DFT results

PBE run on Ir3TiO8 (C2/m), uniaxial strain ∥ [010]: +3.6%, transverse dimensions constant finished: density of states within about 0.4 eV of the Fermi energy = 0.446 states/eV per atom, E(ε) − E(0) = 21.50 meV atom⁻¹, uniaxial stress (tension positive) = 17.05 GPa
PBE run on TiGeSi2N4O2 (P1), uniaxial strain ε = +2% along [010] finished: largest Ge–ligand distance in the first coordination shell = 1.863 Å, ⟨ε_⊥⟩ = -0.584 %
SevenNet-0 (machine-learned potential) run on Al2YLaO6 (R32) finished: volume per atom = 10.8 A^3/atom
PET-OMat-S (machine-learned potential) run on Sn2CuAuNi4 (R-3m) finished: enthalpy of formation = -0.12 eV atom⁻¹
PBE run on HfZrO4 (P-4m2), +1.2% biaxial strain in the (001) plane finished: E(ε) − E(0) = 5.281 meV atom⁻¹, average of the two in-plane principal stresses (tension taken as positive) = 6.272 GPa
r²SCAN run on Ta5ZrCN5 (P3m1) finished: enthalpy of formation = -1.22 eV atom⁻¹
rSCAN run on MgCdSSe (P3m1), +1.5% (11-20) biaxial strain, out-of-plane dimension fixed finished: m_e* = 0.19 m₀
LDA (VWN) run on Nb3TaN4 (C2), C2 site ordering, fraction of unlike pairs = 50% finished: theoretical electronic band gap = 0.00 eV
MACE-MPA-0 (machine-learned potential) run on beta-germanium nitride finished: volume per atom = 12.7 A^3/atom
r²SCAN run on cubic double perovskite strontium zinc tungstate finished: volume per atom = 12.6 A^3/atom [experimental value: volume 12.59 Å³/atom (diffraction)]
LDA run on TiSi3C3Sn (P3m1) (remark: doubtful: it includes the strain energy of another functional's geometry) finished: enthalpy of formation = 0.04 eV atom⁻¹
PBEsol run on In3PAs2 (Imm2) (remark: doubtful) finished: Hill shear modulus = 26.15 GPa, polycrystalline Young's modulus (Hill) = 68.36 GPa, Poisson's ratio (Hill) = 0.307, theoretical Vickers hardness (H_v, empirical model) = 3.949 GPa, v_L (polycrystal) = 4.197 km/s, transverse elastic wave velocity in the polycrystal = 2.215 km/s